Task: estimate the MACE-MPA-0 (machine-learned potential) result for MgZnAl4O8 [F-43m, cubic].
Answer: bulk modulus 192 GPa

Q: What does GGA-PBE give for Mg2SnSiN4 [I-4, tetragonal]?
A: The bulk modulus is 144 GPa.

Task: estimate the GGA-PBEsol result for rock-salt zinc(II) oxide.
Answer: bulk modulus 187 GPa
Experimentally, it has a bulk modulus of 194 GPa (powder, 300 K, high-pressure X-ray diffraction).

Q: What does SevenNet-0 (machine-learned potential) give for GeSi3C3Sn [R3m, rhombohedral]?
A: The bulk modulus is 131 GPa.

Q: What does DFT-LDA give for Zr3Te2S [R32, rhombohedral] (remark: doubtful: differences from other cells or methods may come from unequal k-meshes, smearings or other settings)?
A: The bulk modulus is 121 GPa.

Q: What does MACE-MPA-0 (machine-learned potential) give for BaSr3O2I4 [Cm, monoclinic]?
A: The bulk modulus is 25 GPa.

Task: estimate the PET-OMat-S (machine-learned potential) result for Hf3Zr2N5 [C2/m, monoclinic].
Answer: bulk modulus 245 GPa

Q: What does GGA-PBEsol give for HfTiZr2O8 [C222, orthorhombic]?
A: The bulk modulus is 187 GPa.

Q: What does GFN1-xTB (tight binding) give for Mo3ReS8 [Pmm2, orthorhombic] (remark: doubtful: it relaxed to a cell whose proportions differ from the given one's by over 8%)?
A: The bulk modulus is 52 GPa.

Task: estimate the PET-OMAD-S+D3(BJ) (machine-learned potential) result for In2GaAl3P3As3 [Cm, monoclinic].
Answer: bulk modulus 73 GPa

Q: What does PET-MAD-S 1.6 (machine-learned potential) give for Sn3Si5 [P-43m, cubic]?
A: The bulk modulus is 65 GPa.

Q: What does PET-MAD-S 1.6 (machine-learned potential) give for Al6NP2As3 [Cm, monoclinic]?
A: The bulk modulus is 82 GPa.